Simulation summary

Experimentally, LaAlO3 (R-3c) has a quadrupole coupling of 7.1 MHz (for La, give or take 0.4, for ¹³⁹La, by nuclear magnetic resonance, on a powder). With DFT-r2SCAN, we obtain for rhombohedral LaAlO3 [R-3c] a Vzz(La) of 2.19 ×10²¹ V/m², an EFG asymmetry (La) of 0.00, a La quadrupolar coupling magnitude of 10.9 MHz, a highest La NQR frequency of 2.34 MHz, a Vzz(Al) of 0.053 ×10²¹ V/m² and an EFG asymmetry (Al) of 0.00. Calculations on Tl3Pu2VS6 [C2/m] with DFT-r2SCAN yield a cell volume per atom of 25.1 Å³/atom.